Computed values

compound & symmetry & case & functional & remark & result & experiment \\
\hline
SrLuPt$_{2}$Ga$_{2}$ & P$\bar{3}$m1 & - & MACE-MPA-0 (machine-learned potential) & - & compression modulus 75 GPa & - \\
Nb6InSn & Pm-3 & +2% uniaxial strain along [001], other dimensions held & optB88-vdW & - & density of states within about 0.2 eV of the Fermi energy 1.492 states/eV per atom & - \\
CdZn$_{6}$S$_{7}$ & R3m & - & r2SCAN+rVV10 & - & E$_{f}$ -0.99 eV atom⁻¹ & - \\
CsCaN$_{3}$O$_{6}$ & R3 & - & r²SCAN & - & lattice constant a 7.813 angstrom; unit cell dimension c 9.599 angstrom; density 3.053 g cm⁻³; mean nearest-neighbour (NN) spacing 1.541 angstrom & - \\
Bi$_{4}$Sb$_{2}$S$_{3}$ & P$\bar{3}$m1 & - & sX-LDA & - & electron effective mass m* 0.10 m_e & - \\
Al2B4As3Sb3 & P3m1 & - & HSE06 & - & computed direct gap E$_{g}$,dir 1.072 eV; direction-averaged hole mass m$_{h}$ (harmonic mean) 0.265 m_e & - \\
MgBeSnPbP$_{2}$As$_{2}$ & P1 & - & PBEsol & - & V/N 23.8 Å^3/atom & - \\
Lu$_{2}$AgP$_{2}$O & C2/m & - & HSE06 & doubtful: it includes the strain energy of another functional's geometry & E$_{f}$ -1.70 eV atom⁻¹ & - \\
HfO$_{2}$ & Pmn2$_{1}$ & shear strain of +3.38% between the [100] and [010] directions & HISS+SOC & - & computed direct gap E$_{g}$,dir 6.509 eV & unstrained HfO2 (monoclinic, P21/c): smallest direct gap = 5.61 eV (powder, 300 K, diffuse reflectance) \\
YZrIn & I4mm & - & r2SCAN+SOC & - & E$_{f}$ -0.31 eV atom⁻¹ & - \\
CsNa$_{2}$LaI$_{6}$ & R3 & - & WC & - & E$_{f}$ -1.71 eV atom⁻¹ & - \\
CaMnS$_{2}$O$_{8}$ & C2/m & - & B3LYP & without LO-TO splitting & ω$_{max}$(Γ) 1231 cm⁻¹ & - \\
TiPdSi & P6$_{3}$mc & - & PET-OMat-S (machine-learned potential) & - & E$_{f}$ -0.72 eV atom⁻¹ & - \\
Cs$_{3}$Au$_{2}$Cl & Immm & - & HSE06 & - & lowest q = 0 optical phonon frequency ν$_{opt}$ (minus sign if imaginary) 25.68 cm⁻¹ & - \\
SrMg$_{2}$Sb$_{2}$O$_{8}$ & R$\bar{3}$ & - & PBEsol & - & electron effective mass m* 0.34 m_e & - \\
hexagonal MnCoGe & P6$_{3}$/mmc & +2.4% (10$\bar{1}$0) biaxial strain, out-of-plane dimension fixed & r²SCAN & - & lowest q = 0 optical phonon frequency ν$_{opt}$ (minus sign if imaginary) -119.4 cm⁻¹ & - \\